Simulation summary

crystal  space group  system  theory  remark  result  expt.
GeO  -  sheet  PBE  -  calculated minimum direct band gap 2.982 eV  -
Pt3Fe  P4/mmm  +2.4% biaxial strain in the (001) plane  MACE-MPA-0 (machine-learned potential)  -  atomic volume 15.2 Å³ per atom  unstrained Pt3Fe (Pm-3m): volume 14.42 Å³/atom (diffraction)
cubic Co (cobalt)  #227  -  LDA  -  density of states within about 0.2 eV of the Fermi energy 1.454 states/eV per atom; spin polarisation near the Fermi level -65.19 %; largest on-site spin moment 1.753 Bohr magnetons  Co (P63/mmc): ordered moment 1.71 μB (powder, for Co)
tetragonal TiO$_{2}$ (titanium dioxide)  #136  on the lattice of GeO2  WC  -  calculated minimum direct band gap 1.960 eV  unstrained TiO2 (rutile, P42/mnm): smallest direct gap 3.2 eV
orthorhombic perovskite potassium niobate  -  +4.5% shear strain between [001] and [010]  PBE  -  mean NN distance 2.076 angstrom; distance from potassium to the closest atom in its first coordination shell 2.771 angstrom; maximum first-shell bond length around potassium 3.055 angstrom  -
monoclinic V$_{2}$Co$_{3}$Cu$_{3}$  #12  -  PBEsol  -  distance from cobalt to the closest atom in its first coordination shell 2.370 angstrom; maximum first-shell bond length around cobalt 2.682 angstrom  -
trigonal MgGeN$_{2}$ (magnesium germanium nitride)  #156  -  r2SCAN  without LO-TO splitting  highest Γ-point phonon frequency 838 cm⁻¹  -
orthorhombic Cu$_{2}$GaAlO$_{4}$  #58  -1.5% biaxial strain in the (001) plane  PBEsol  -  calculated band gap 1.63 eV  unstrained CuAl0.5Ga0.5O2 (alloy, R-3m): band gap 2.84 eV (optical absorption)
tetragonal PbSn  #123  -  PBEsol  -  atomic volume 30.2 Å³ per atom  -
GeSb$_{2}$SeTe$_{3}$  -  2D slab, +1% biaxial strain in its plane  PET-OMat-S (machine-learned potential)  -  energy difference ΔE with respect to the unstrained lattice 0.845 meV/atom; average in-plane stress σ$_{2D}$ (+ tensile, − compressive) 0.623 N/m  -
MgSnS$_{2}$  -  2D slab, +4% uniaxial strain along a shortest lattice vector, other dimensions held  PBE+rVV10L  doubtful  E$_{vac}$ − E$_{VBM}$ 6.13 eV  -
patronite vanadium tetrasulfide  #15  -  HSE06  -  calculated band gap 1.55 eV  band gap 1.0 eV (approximate)
GaScN2  Cm  -  PBE  -  average distance from the Sc site to its 4 nearest neighbors 2.089 angstrom  -
orthorhombic In$_{2}$Ga$_{4}$AlSb$_{7}$  #44  -  PET-OMat-S+D3(BJ) (machine-learned potential)  -  formation energy -0.06 eV per atom  -
scheelite-type silver perrhenate  -  +3.6% biaxial strain in the (100) plane  PBEsol  -  energy difference ΔE with respect to the unstrained lattice 5.899 meV/atom; mean in-plane stress (negative in compression) 1.884 GPa  -
monoclinic CoCuGeSi  #6  -  PBE  doubtful: it includes the strain energy of another functional's geometry  formation energy -0.15 eV per atom  -
orthorhombic FeCo$_{7}$  #69  -  MACE-MPA-0 (machine-learned potential)  -  lowest zone-centre optic mode frequency (negative when imaginary) 125.5 cm⁻¹  -
wurtzite magnesium telluride  -  +2.4% biaxial strain in the (11-20) plane  HSE06@PBE  -  calculated band gap 2.85 eV  unstrained MgTe (β, wurtzite, P63mc): band gap 3.49 eV (direct)
Li2SnN2  P-3m1  -  GW (G0W0@PBE)  -  calculated band gap 2.65 eV  -
monoclinic CaVAsO$_{6}$  #8  -  r2SCAN  -  distance from oxygen to the closest atom in its first coordination shell 1.624 angstrom; maximum first-shell bond length around oxygen 1.955 angstrom  -
GaAl3O6  Cm  +0.8% uniaxial strain along [001]  SevenNet-l3i5 (machine-learned potential)  -  energy difference ΔE with respect to the unstrained lattice 0.531 meV/atom; uniaxial stress (tension positive) 2.127 GPa  -
hexagonal BN (boron nitride)  #187  -2.4% biaxial strain in the (0001) plane  r2SCAN+rVV10  -  atomic volume 8.3 Å³ per atom  unstrained BN (F-43m): volume 5.91 Å³/atom (diffraction)
monoclinic MgH$_{2}$TeO$_{5}$  #15  -  PBE  -  calculated minimum direct band gap 2.654 eV  -
rhombohedral H$_{2}$NbBiO$_{6}$  #148  -  PBEsol  -  calculated minimum direct band gap 1.200 eV  -
tetragonal LaSc$_{2}$S$_{4}$Br  #123  -  PET-MAD-S 1.6 (machine-learned potential)  -  formation energy -2.16 eV per atom  -
cubic GdPtHgCd  #216  -  SevenNet-l3i5 (machine-learned potential)  -  atomic volume 22.2 Å³ per atom  -
trigonal Ta$_{3}$Mo$_{3}$Si$_{2}$C$_{4}$  #156  -  PBEsol  -  crystallographic density D$_{x}$ 10.62 g cm⁻³; mean NN distance 2.228 angstrom; lattice parameter a 3.100 angstrom; unit cell dimension c 17.56 angstrom; average distance from the Si site to its 12 nearest neighbors 2.859 angstrom  -
orthorhombic GeSi$_{3}$C$_{4}$  #25  -2% biaxial strain in the (001) plane  r2SCAN+rVV10  -  density of states within about 0.2 eV of the Fermi energy 0.181 states/eV per atom; energy difference ΔE with respect to the unstrained lattice 10.87 meV/atom; mean in-plane stress (negative in compression) -7.969 GPa  -
In5AlP6  P-4m2  at 3 GPa  SCAN  -  atomic volume 23.6 Å³ per atom  -
hexagonal Hf$_{9}$Re$_{4}$Fe  #194  -  PBE  -  largest on-site spin moment 0.000 Bohr magnetons  -
graphite (carbon)  #194  -1% biaxial strain in the (0001) plane  GFN1-xTB (tight binding)  -  energy difference ΔE with respect to the unstrained lattice 8.268 meV/atom; mean in-plane stress (negative in compression) -15.83 GPa  -
orthorhombic KScHf$_{2}$O$_{6}$  #38  -  mBJ  doubtful  electron band mass 2.77 m_e  -